Computed values

Formula & Space group & Case & Functional & Remark & Ionization potential [eV] & expt. \\
\hline
3R-MoS2 & - & ultrathin sheet, 3 ML & PBE0@PBE & doubtful & 5.86 & MoS2 (2H monolayer, P63/mmc): ionisation energy 6.02 eV (monolayer, UPS) \\
orthorhombic tridymite (SiO2) & C2221, #20 & (110) face, thickness t = 13.2 Å & r²SCAN & - & 6.78 & SiO2 (amorphous): ionisation energy 9.4 eV \\
Pt1 Te2 & - & P-on-Te substitution (P_Te) in a sheet, 12.5% P substitution & HSE06 & doubtful & 4.73 & - \\
(11-20)-oriented rhombohedral Cl6 Na3 Y1 surface & R-3, #148 & thickness t = 3.5 Å & r²SCAN & - & 7.03 & - \\
Bi1 Ga1 & - & (110) slab, about 11 Å thick, with antimony in place of the outermost bismuth & PBE+D3(BJ) & - & 4.15 & - \\
(11-20)-oriented trigonal Au1 Ga1 Te2 surface & P3m1, #156 & thickness t = 6.6 Å & PBEsol & - & 4.99 & - \\
(100)-oriented antiferrodistortive SrTiO3 surface & - & thickness t = 5.5 Å & rev-vdW-DF2 & - & 5.77 & SrTiO3 (cubic perovskite, Pm-3m): ionisation energy 7.5 eV ((001) face, photoelectron spectroscopy) \\
(001)-oriented rutile GeO2 surface & - & thickness t = 5.8 Å & HSE06@PBE & - & 9.47 & - \\
(10-10)-oriented hexagonal ZnS surface & - & thickness t = 13.3 Å & PBE+D3 & - & 6.05 & ZnS (phase not stated): ionisation energy 7.5 eV (photothreshold) \\
rhombohedral In1 Te1 & R3m, #160 & ultrathin sheet, 2 ML & vdW-DF-cx & doubtful & 5.02 & - \\
(11-20)-oriented trigonal ordered Cd0.5Zn0.5Se surface & P3m1, #156 & thickness t = 4.1 Å & PBEsol & - & 5.98 & - \\
(100)-oriented monoclinic ordered PbSe0.75Te0.25 surface & C2/m, #12 & thickness t = 21.4 Å & r²SCAN & - & 5.27 & - \\